Simulation summary

Task: estimate the MS2 result for the (112̄0) surface of CuInSSe (space group No. 156) (8.0 Å thick layer).
Answer: IP 5.14 eV

Q: What does r2SCAN meta-GGA give for a thin (110)-oriented layer of lithium zinc phosphide (thickness of about 14 Å, with substitution of the outermost Li by In)?
A: The IP is 4.11 eV.

Task: estimate the r2SCAN meta-GGA result for the (001) surface of columbite-type tin(IV) oxide (7.9 Å thick layer).
Answer: IP 7.49 eV
When SnO2 (rutile, P42/mnm) is measured, the ionisation energy is 8.5 eV.

Task: estimate the LAK result for the (010) surface of C₄CaMg (space group No. 8) (7.4 Å thick layer).
Answer: IP 6.32 eV

Task: estimate the HSE06@PBE result for the (100) surface of beta-gallium sesquioxide (17.7 Å thick layer).
Answer: IP 8.31 eV

Q: What does DFT (PBE) give for the (11-20) surface of TlAlPAs (space group P3m1) (12.3 Å film)?
A: The IP is 4.80 eV.

Task: estimate the revPBE result for a freestanding sheet of 1T-hafnium(IV) sulfide (1 layer thick).
Answer: IP 6.32 eV

Task: estimate the optB86b-vdW result for the (010) surface of ClCsFH (space group No. 46) (10.3 Å thick layer).
Answer: IP 6.72 eV